CrSiS3 in C2/m
functional: HSE06
computed band gap: 2.31 eV

CuAu-ordered Ga0.5Al0.5N, temperature: 300
functional: Boltzmann equation in the hybrid HSE06
Tr(κ_ph)/3 at 300 K at the HSE06 level: 149.0 W/m-K
phonon thermal conductivity κ_ph in the direction where it is lowest, from the Boltzmann equation with HSE06 at 300 K: 122.83 W/m-K
κ_ph anisotropy ratio (max/min, 300 K, HSE06-BTE): 1.32
mean relative phonon linewidth at 300 K (BTE, HSE06): 0.33 %
HSE06 BTE fraction of phonon thermal conductivity arising from intermode tunneling at 300 K: 0.04 %

ordered Hf0.875Ti0.125O2 in P-1
functional: HSE06
computed E_g^SOC: 4.66 eV
density: 9.48 g cm⁻³
E_compound − E_competing phases: 20 meV/atom

IrAl4 in F222
functional: a learned potential, on a structure that the potential relaxed and DFT didn't
V_MLIP (MLIP-relaxed geometry, not DFT-relaxed): 16.50 Å³/atom
E_f (MLIP energy and geometry, not DFT-relaxed): -0.309 eV per atom
MLIP energy above competing phases (MLIP-relaxed structure, no DFT relaxation): 282 meV/atom

Zn3V2O8 in R-3m
functional: r²SCAN
density: 4.93 g cm⁻³
E_compound − E_competing phases: 22 meV/atom
E_coh per atom: 4.94 eV per atom
experiment: Zn3V2O8 (Cmce): density = 5000 kg/m³

Sr9HO8 in I4/mmm
functional: r2SCAN+rVV10
cell volume per atom: 17.0 Å³/atom

LaCuOS in P4/nmm
functional: r²SCAN
cell volume per atom: 16.9 Å³/atom
experiment: volume = 17.00 Å³/atom (diffraction)

Pt2TiO6 in P42/mnm
functional: r²SCAN
enthalpy of formation: -1.52 eV per atom

CuTa4Te4 in Pbam
functional: r²SCAN
spin polarization P of the electric current (P < 0 for minority spin): 0.00 %
ω_p,min over all directions: 0.89 eV
largest r2SCAN plasma frequency ω_p over all directions: 3.23 eV
ρλ figure of merit: 26.9 10⁻¹⁶ Ω m²
ρλ figure of merit along the optimum axis: 11.1 10⁻¹⁶ Ω m²
resistivity–mean free path product along the least favorable axis: 111.1 10⁻¹⁶ Ω m²

Be3SiAs2Po2 in P-4m2
functional: r2SCAN+rVV10
cell volume per atom: 21.6 Å³/atom

TbAlB4 in P6/mmm
functional: r²SCAN
r2SCAN electron-phonon resistivity at 300 K in the lowest-resistivity direction: 13.14 μΩ-cm

Zn2Ga2O5 in Imm2
functional: HSE06
computed min. direct gap: 2.79 eV

KNbMo2Si6N12 in P63/mcm
functional: r²SCAN
density: 4.15 g cm⁻³
E_compound − E_competing phases: -31 meV/atom
E_coh per atom: 5.89 eV per atom

CsAuP in C2/m
functional: r²SCAN
modulus of rigidity (G): 10 GPa
elastic modulus: 26 GPa

BaC6Te in R3c
functional: r2SCAN, for one domain at 0 K
unsigned longitudinal piezoelectric modulus d in the c direction: 26.6 pC/N

Tl5SrTiTaSe8 in P2
functional: r2SCAN+rVV10
modulus of rigidity (G): 7 GPa
elastic modulus: 20 GPa

Mn7IrO16 in Cmmm
functional: r2SCAN+U
cell volume per atom: 9.5 Å³/atom

MoB in I41/amd, (112) surface
functional: r²SCAN
work function φ: 4.76 eV

2H-LiNbS2 in P63/mmc
functional: r²SCAN
net magnetic moment μ: 0.00 Bohr magnetons per atom

ThOs4Sb12 in Im-3, (310) surface
functional: r²SCAN
ionization energy: 4.40 eV

HfSnO4 in Cmmm
functional: r²SCAN
cell volume per atom: 12.3 Å³/atom

Y6Al2N in Fm-3m
functional: r²SCAN
net magnetic moment μ: 0.00 Bohr magnetons per atom

ZnGa2Te2Se2 in C2
functional: r2SCAN+rVV10
enthalpy of formation: -0.58 eV per atom

(010) Y3Se4 surface in Cmmm
functional: r²SCAN
work function φ: 3.64 eV